Computed values

When rhombohedral Al2TeSe (space group R3m) is calculated with HSE06@PBE, the calculated smallest valence-to-conduction band gap at the same k-point is 1.996 eV.

We ran DFT (LDA) on monoclinic W3MoTeSe7 (space group Pm) and found that its calculated energy band gap is 0.00 eV.

We ran DFT-PBEsol on trigonal Ga3AlN4 (space group P3m1) (+2.4% isotropic strain within the (10-10) plane) and found that its total energy per atom referenced to zero strain is 15.04 meV/atom and its mean in-plane stress σ∥ (positive = tensile) is 8.891 GPa.

When trigonal GaAlN2 (space group P3m1) is calculated with DFT-PBEsol, the average electron effective mass is 0.24 m_0.

We ran AM05 on orthorhombic PbMg3S2Se2 (space group Cmmm) (remark: doubtful) and found that its average electron effective mass is 0.20 m_0.

When hexagonal lanthanum sesquioxide (space group P-3m1) (+1.5% isotropic strain within the (10-10) plane) is calculated with WC, the calculated energy band gap is 3.74 eV. Experimentally, unstrained La2O3 (P-3m1) has a band gap of 5.4 eV (single crystal, optical absorption edge).

We ran revPBE on cubic MnZn (space group Pm-3m) and found that its total magnetic moment per atom is 1.40 μB/atom.

When FeSi-type manganese silicide ((111) in-plane biaxial strain of +3%, no out-of-plane cell relaxation) is calculated with DFT-PBE, the average distance from each atom to its closest neighbor is 2.316 Å, the min. Si–1NN distance is 2.284 Å and the first-shell Si bond distance (max.) is 2.892 Å.